Simulation summary

## Be4B [P4/nmm]
vdW-DF2 results
K_0: 139 GPa
lab value: bulk modulus 132 GPa (ceramic, contains BeO and BeB2 impurities and some porosity)

## alpha-Ti3AlC2
PBE0 results
shear modulus (isotropic average): 151 GPa
aggregate Young's modulus: 353 GPa
Poisson coefficient ν in the isotropic approximation: 0.172
elastic constant C11: 413 GPa
elastic constant C12: 80.9 GPa
elastic constant C13: 73.9 GPa
lab value: shear modulus 124 GPa, Young's modulus 300 GPa (312 MAX phase), Poisson's ratio 0.2 (295 K, pulse-echo ultrasound)

## antifluorite Rb2S
r2SCAN+D3 results
mean atomic volume: 38.2 Å³ per atom
lab value: volume 37.31 Å³/atom (diffraction)

## spinel ZnGa2O4
PBE0 results
remark: without LO-TO splitting
ω_max(Γ): 718 cm⁻¹
lab value: highest zone-centre phonon 714 cm⁻¹ (Raman)

## cubic HfRh3 [#221]
HSE06+D3 results
unit-cell parameter a: 3.854 Å
lab value: a = 3.912 Å (Cu3Au type)

## monoclinic K2AgIn3Se6 [#15]
BEEF-vdW results
unit-cell parameter a: 12.008 Å
b-axis lattice constant: 11.987 Å
c-axis lattice parameter: 21.881 Å
beta: 98.30 degrees

## scheelite-type CaMoO4
PBE+U results
K_0: 73 GPa
lab value: bulk modulus 83 GPa

## hexagonal Zn2Mo3O8 [#186], on the r2SCAN+U structure
r2SCAN with its own U and V results
calculated bandgap energy: 3.24 eV
lab value: band gap 1.75 eV (polar hexagonal A2Mo3O8 (kamiokite type), single crystal, optical transmittance)